We ran HSE06+D3(BJ) on Ga2AlN2Sb in P63mc (at 0.5 GPa) and found that its calculated band gap is 0.00 eV.
We ran r2SCAN+D4 on TlGaSTe in P3m1 (+2% biaxial strain in the (0001) plane) and found that its calculated band gap is 0.00 eV.
When double perovskite Cs2NaTbCl6 is calculated with PBEsol+SOC, the calculated band gap is 0.15 eV. When Cs2NaTbCl6 (Fm-3m) is measured, the optical gap is 5.08 eV (nanostructure, UV-vis absorption).
We ran HSE03 on LaCoZn6 in P4/mmm (remark: not the ground state) and found that its calculated band gap is 0.00 eV.
When CuInSeS in Cc (P1 order with 67% unlike pairs) is calculated with DFT (r2SCAN), the calculated band gap is 0.25 eV. When CuInSeS (alloy, I-42d) is measured, the band gap is 1.2 eV.
When YScN2 in C2/m is calculated with hybrid DFT (HSE06), the calculated band gap is 1.02 eV.
When C4H8N3O4P in P1 (at 4.5 GPa) is calculated with MN12-SX, the calculated band gap is 4.50 eV.
When SrCaBi6 in Amm2 is calculated with DFT (PBEsol), the calculated band gap is 0.00 eV.
When In5Ga3Se7S in P3m1 is calculated with HSE06+D3, the calculated band gap is 1.32 eV.
We ran SCAN+rVV10 on Cs3Na2Cl3IBr in I-4m2 (on the lattice of Cs3Ag2Cl3IBr) and found that its calculated band gap is 3.70 eV.
When In2AlAs3 in P-3m1 is calculated with hybrid DFT (HSE06), the calculated band gap is 0.00 eV.
We ran rVV10 on C6H2F4O2 in P21/c (+3% biaxial strain in the (010) plane, other dimensions held) and found that its calculated band gap is 2.64 eV.
We ran r2SCAN0 on GeS2 in P42/nmc (+3% uniaxial strain along [001], other dimensions held) and found that its calculated band gap is 3.33 eV. As measured, unstrained GeS2 (phase not stated) has a band gap of 3.4 eV.
We ran hybrid DFT (HSE06) on Au7Co in Fm-3m (on the lattice of Ir7Co) and found that its calculated band gap is 0.00 eV.
We ran r2SCAN+rVV10 on AlInSe3 in R3m and found that its calculated band gap is 1.64 eV.
We ran PBEsol+SOC on Ni2CuAl4 in C2/m and found that its calculated band gap is 0.00 eV.
When Ag8In2SnPbSb4 in Cmmm is calculated with AM05, the calculated band gap is 0.00 eV.
We ran rSCAN on WPt5 in P4/mmm (at 20 GPa) and found that its calculated band gap is 0.00 eV.
When CuNi3S4 in P-43m is calculated with hybrid DFT (HSE06), the calculated band gap is 0.00 eV.
We ran DFT (r2SCAN) on Ba3Sc2Cr2As2O5 in I4/mmm (-1% biaxial strain in the (100) plane) and found that its calculated band gap is 0.00 eV.
When C10H6Cl2N2S2 in P-1 (at 2 GPa) is calculated with TASK, the calculated band gap is 2.91 eV.
We ran N12 on Ga4P2AsSb in P3m1 (+3% biaxial strain in the (0001) plane) and found that its calculated band gap is 0.00 eV.
When Tl2Te in P-3m1 (+4.5% biaxial strain in the (0001) plane) is calculated with hybrid DFT (HSE06), the calculated band gap is 0.62 eV.
When GeSe2 in I-42d is calculated with DFT (PBEsol), the calculated band gap is 1.30 eV. Measurements on GeSe2 (amorphous, glass) find an optical gap of 2.24 eV (approximate).